DFT results

compound & symmetry & case & functional & remark & result & expt. \\
\hline
CaCdZn2Br8 & P-1 & - & PET-OMAD-S+D3(BJ) (machine-learned potential) & - & volume 26 A^3/atom & - \\
SnPt2S6 & C2/m, no. 12 & - & rev-vdW-DF2 & - & volume 21 A^3/atom & - \\
vacancy-ordered double perovskite cesium tellurium bromide & - & - & HSE06@PBE & - & theoretical band gap Eg 2.8 eV & optical gap = 2.2 eV (optical) \\
Mg3Zn2O5 & R-3m, no. 166 & - & DFT-HSE06 & - & theoretical band gap Eg 4.4 eV & - \\
1T-platinum diselenide & P-3m1, no. 164 & two-dimensional crystal, 3L & LDA+SOC & doubtful & average DOS within approximately ±0.2 eV of the Fermi level 0.187 states/eV per atom & - \\
wurtzite AlN & P63mc & (10-10) surface, 8.1 Å film & BLYP & - & ionization potential (IP) 5.3 eV & AlN (P63mc): ionisation energy = 9.5 eV (air-exposed epitaxial film, unchanged after sputter and anneal, synchrotron ARUPS) \\
GeSi3 & Pmn21, no. 31 & - & DFT-PBEsol & - & volume 21 A^3/atom & - \\
Li2PbGeS4 & I-42m & - & DFT-PBEsol & - & theoretical band gap Eg 2.2 eV & band gap = 2.41 eV \\
Sn2SiGeO8 & Pm, no. 6 & - & DFT-r2SCAN & - & directionally averaged hole effective mass (harmonic mean) 1.606 m_e & - \\
MnP-type nickel monosilicide (100) & Pnma, no. 62 & 7.7-Å-thick slab & DFT-PBE & - & average DOS within approximately ±0.2 eV of the Fermi level 0.556 states/eV per atom & - \\
thorium dodecaboride & Fm-3m, no. 225 & - & DFT-r2SCAN & - & average DOS within approximately ±0.4 eV of the Fermi level 0.123 states/eV per atom & - \\
lanthanum lutetium oxide & P3m1, no. 156 & Sc incorporated on the Lu sublattice, substitution level 1/6 & MACE-MPA-0 (machine-learned potential) & - & ΔE_sub 0.5 eV & - \\